| Crystal | Space group | Case | experimental value | Functional | Calculated energy band gap [eV] |
|---|---|---|---|---|---|
| ScInAlGaO₆ | R3 | - | - | HSEsol | 4.70 |
| ordered Sn₀.₅Ge₀.₅Se₀.₇₅S₁.₂₅ | - | 2D sheet | - | DFT-PBEsol | 0.54 |
| RbLi4La | P6/mmm | (11-20) surface, 7.8 Å film | - | revPBE | 0.00 |
| ordered In₀.₅Ga₀.₅Se | R3m | 2D sheet, N = 3 layers | - | DFT (LDA) | 0.59 |
| RhNiAs | P4/nmm | (100) surface, 12.4 Å film | - | optB86b-vdW | 0.00 |
| LaSO | Cmce | (110) surface, 10.9 Å film | LaSO (Cmce): optical gap = 2.56 eV (the onset of absorption within the sulphur pairs, at an unstated temperature, by diffuse reflectance, on a powder) | DFT-r2SCAN | 2.21 |
| rock-salt KCl | Fm-3m | - | band gap = 8.7 eV | DFT-PBEsol | 5.09 |
| Na4Zn4SiCSe2 | I4mm | - | - | WC | 0.89 |